DFT results

NbSe2 (P63mc), +1% uniaxial strain along [11-20] by rev-vdW-DF2 → cell volume per atom 21.8 Å^3/atom; vs expt.: unstrained NbSe2 (P-6m2): volume = 22.24 Å³/atom (diffraction)
CdInLiSeTe₂ (P1, #1), P1 ordering, 56% unlike pairs by HSE → ρ 5.004 g/cc, average nearest-neighbor distance ⟨dNN⟩ 2.650 Å, a-axis length 7.733 Å, cell parameter along the b axis 7.732 Å, unit-cell parameter c 7.737 Å
Co₃MoPt₄ (I4/mmm, #139) by GGA-PBEsol (remark: doubtful: two programs disagree under PBEsol) → net spin moment 0.63 Bohr magnetons per atom
CaPb₂SeTe₂ (Immm, #71) by GGA-PBEsol → bulk elastic modulus 46 GPa
Ta3Al (P4/mmm) by r²SCAN+rVV10 → DOS within ~0.2 eV of EF 0.607 states/eV per atom
Nb₃PdTa₂ (Cmmm, #65) by GGA-PBEsol → ΔEf -0.09 eV atom⁻¹
Ir4Rh4Zn4Al3In (P-42m) by PBEsol+DMFT → calculated band-gap energy 0.00 eV
Bi₂O₁₀Te₃ (C2/c, #15), under biaxial strain of -0.75% in the (001) plane by MACE-MPA-0 (machine-learned potential) (remark: doubtful: it relaxed to a cell whose proportions differ from the given one's by over 8%) → cell volume per atom 17.4 Å^3/atom
NaBaHgBi (F-43m) by B3LYP → cell volume per atom 35.9 Å^3/atom
Ir₂TaW₃ (Cmmm, #65), in the unit cell of TaW₃Cu₂ by r²SCAN → average nearest-neighbor distance ⟨dNN⟩ 2.656 Å, average distance from the Ir site to its 14 nearest neighbors 2.848 Å
elpasolite Cl₆Cs₂NaSm by GGA-PBEsol → a-axis length 10.75 Å, ρ 3.488 g/cc, average nearest-neighbor distance ⟨dNN⟩ 2.892 Å; vs expt.: a = 10.834 Å (cubic elpasolite, 300 K)
C₂H₁₀BN (P2₁/c, #14), pressure: 1.5 GPa by HSE06+D3 → calculated band-gap energy 7.99 eV
Br₂Pb₂S (R-3m, #166) by DFT-LDA → cell volume per atom 28.9 Å^3/atom
Cd₂S₅TeZn₄ (P3, #143), -4.5% equibiaxial strain in (0001), other strain components zero by r²SCAN → average nearest-neighbor distance ⟨dNN⟩ 2.330 Å, shortest center-to-vertex distance in the Cd coordination polyhedron 2.462 Å, d_max from Cd to its first coordination shell 2.733 Å
S₂Se₄TaW₂ (P3m1, #156) by DFT-LDA (remark: doubtful: it includes the strain energy of another functional's geometry) → ΔEf -0.80 eV atom⁻¹
ScBN2 (P3m1) by GGA-PBEsol → lowest optical phonon frequency at Γ (imaginary shown as negative) 162.6 1/cm, average ε∞ 7.801, static refractive index n(0) averaged over directions 2.793
AgAlBr₃F (P1, #1) by r²SCAN → ρ 3.777 g/cc, average nearest-neighbor distance ⟨dNN⟩ 2.141 Å, a-axis length 5.175 Å, cell parameter along the b axis 6.407 Å, unit-cell parameter c 6.498 Å, average distance from the F site to the atoms in its nearest-neighbour shell 1.675 Å
GeO₄V (Pmmn, #59) by HSEsol → largest local spin magnetic moment μ_spin 1.017 Bohr magnetons
Ni3CuO (Pm-3m) by WC → DOS within ~0.2 eV of EF 0.900 states/eV per atom, shear modulus (VRH average) 61.50 GPa, VRH-averaged elastic modulus E 168.2 GPa, elastic constant C11 356.5 GPa, elastic constant C12 140.1 GPa, elastic constant C44 41.35 GPa
FeIr₇ (Fm-3m, #225) by r²SCAN (remark: not the ground state; doubtful) → cell volume per atom 14.1 Å^3/atom
CClN (I4mm) by HSE06+BSE → ground-state direct-exciton binding energy 3.837 eV, lowest optically allowed excitonic transition energy 4.282 eV, n_BSE(589 nm) 1.637
NO₂YZr (I2₁2₁2₁, #24), pressure: 12 GPa by HSE → d_max from N to its first coordination shell 2.283 Å, volume change -5.637 %
Fe3CoPt2Ni2 (Pmmm) by optPBE-vdW (remark: doubtful: it includes the strain energy of another functional's geometry) → ΔEf -0.12 eV atom⁻¹
Al₄Mo₃W₂ (P-3m1, #164) by EAM (force field) → shear modulus (VRH average) 60.97 GPa, VRH-averaged elastic modulus E 163.5 GPa, elastic constant C11 259.0 GPa, elastic constant C12 129.9 GPa, elastic constant C13 122.3 GPa, elastic constant C33 272.3 GPa